Simulation summary

[GGA-PBE] Ni2O4Zn (space group Fd-3m), +1.2% (111) biaxial strain: lattice parameter a = 8.319 Å, volumetric mass density = 5.696 g/cm^3, avg. NN distance r_NN = 1.969 Å, shortest center-to-vertex distance in the O coordination polyhedron = 1.961 Å, distance from oxygen to the furthest atom in its first coordination sphere = 2.004 Å, lattice strain Δd/d_0 of the (111) planes = -1.060 %
[GGA-PBEsol] CSnTi2 MAX phase (space group P6_3/mmc): lattice parameter a = 3.140 Å, unit cell dimension c = 13.63 Å, volumetric mass density = 6.463 g/cm^3, avg. NN distance r_NN = 2.325 Å, shortest center-to-vertex distance in the Ti coordination polyhedron = 2.123 Å, distance from titanium to the furthest atom in its first coordination sphere = 2.123 Å; vs experimental value: a = 3.164, c = 13.69 Å (211 MAX phase, hexagonal, powder, 300 K, synchrotron XRD), density = 6.36 g/cm³
[GGA-PBEsol] MoNbO8Ti2 (space group C2/m): lattice parameter a = 9.439 Å, b-axis lattice constant = 5.846 Å, unit cell dimension c = 4.721 Å, volumetric mass density = 5.260 g/cm^3, avg. NN distance r_NN = 1.970 Å, β (conventional cell) = 91.39 deg
[GGA-PBEsol] antiperovskite Cr3GaN: lattice parameter a = 3.777 Å, volumetric mass density = 7.386 g/cm^3, avg. NN distance r_NN = 2.045 Å; vs experimental value: a = 3.879 Å (cubic antiperovskite)
[GGA-PBEsol] GeMgN2 (space group P3m1), -0.5% (0001) biaxial strain: lattice parameter a = 3.193 Å, unit cell dimension c = 5.382 Å, volumetric mass density = 4.366 g/cm^3, avg. NN distance r_NN = 1.871 Å, distance from nitrogen to the furthest atom in its first coordination sphere = 2.147 Å, lattice strain Δd/d_0 of the (0001) planes = 0.240 %; vs experimental value: unstrained GeMgN2 (Pna21): density = 4.41 g/cm³ (X-ray density, X-ray powder diffraction)
[GGA-PBEsol] GeHfO8TiZr (space group I-4), +1.5% strain applied along the [001] axis: lattice parameter a = 4.891 Å, unit cell dimension c = 10.58 Å, volumetric mass density = 6.797 g/cm^3, avg. NN distance r_NN = 1.873 Å, shortest center-to-vertex distance in the Ti coordination polyhedron = 1.856 Å, distance from titanium to the furthest atom in its first coordination sphere = 1.856 Å
[r²SCAN] Co5Ge6HfNi (space group Cmm2) (remark: doubtful: the run may have ended in a false, metastable or unconverged electronic or spin state): lattice parameter a = 5.081 Å, b-axis lattice constant = 8.631 Å, unit cell dimension c = 7.726 Å, volumetric mass density = 9.485 g/cm^3, avg. NN distance r_NN = 2.434 Å, shortest center-to-vertex distance in the Hf coordination polyhedron = 2.627 Å
[GGA-PBE] CdHfRb2Se4 (space group P-6m2): lattice parameter a = 4.723 Å, unit cell dimension c = 14.91 Å, volumetric mass density = 4.484 g/cm^3, avg. NN distance r_NN = 2.779 Å, shortest center-to-vertex distance in the Se coordination polyhedron = 2.530 Å, distance from selenium to the furthest atom in its first coordination sphere = 2.727 Å
[GGA-PBE] AlGaN2 (space group P3m1), ordered P3m1 structure with 17% unlike-atom pairs: lattice parameter a = 3.173 Å, unit cell dimension c = 15.41 Å, volumetric mass density = 4.625 g/cm^3, avg. NN distance r_NN = 1.926 Å
[GGA-PBEsol] LiO13Ti8 (space group R-3), at a pressure of 2 GPa: lattice parameter a = 7.640 Å, unit cell dimension c = 13.84 Å, volumetric mass density = 4.256 g/cm^3, avg. NN distance r_NN = 1.969 Å, shortest center-to-vertex distance in the Li coordination polyhedron = 2.734 Å, distance from lithium to the furthest atom in its first coordination sphere = 3.440 Å
[GGA-PBEsol] Ag3AsCa3PSb (space group P-6), -0.5% (0001) biaxial strain: lattice parameter a = 7.122 Å, unit cell dimension c = 4.321 Å, volumetric mass density = 5.874 g/cm^3, avg. NN distance r_NN = 2.780 Å, shortest center-to-vertex distance in the Sb coordination polyhedron = 2.802 Å, distance from antimony to the furthest atom in its first coordination sphere = 3.109 Å
[GGA-PBE] Al5Nb (space group P6_322): lattice parameter a = 5.007 Å, unit cell dimension c = 9.050 Å, volumetric mass density = 3.850 g/cm^3, avg. NN distance r_NN = 2.810 Å
[PBE+U] Co2O4Tc (space group Imma): lattice parameter a = 5.986 Å, b-axis lattice constant = 6.118 Å, unit cell dimension c = 8.655 Å
[r²SCAN] NbW2Mo3 (space group Cmm2), -1.5% biaxial strain in the (010) plane: lattice parameter a = 3.129 Å, b-axis lattice constant = 4.561 Å, unit cell dimension c = 13.31 Å, volumetric mass density = 13.09 g/cm^3, avg. NN distance r_NN = 2.696 Å, shortest center-to-vertex distance in the Mo coordination polyhedron = 2.667 Å
[GGA-PBE] LiMn2Se4 (space group Fd-3m): lattice parameter a = 10.58 Å, volumetric mass density = 4.859 g/cm^3, avg. NN distance r_NN = 2.500 Å
[GGA-PBEsol] BiLi2NbO6 (space group R-3): lattice parameter a = 5.211 Å, unit cell dimension c = 14.31 Å, volumetric mass density = 6.095 g/cm^3, avg. NN distance r_NN = 1.972 Å